Computed values

Crystal & Space group & Case & Theory & Calculated largest energy gap near the Fermi level [eV] & Calculated occupied-unoccupied gap [eV] & measured \\
\hline
rhombohedral LaAlO3 & R-3c & In substituting for Al, 1 in 8 & HSE06 & 5.746 & 5.746 & undoped LaAlO3 (R-3c): band gap = 5.6 eV (single crystal, optical measurement) \\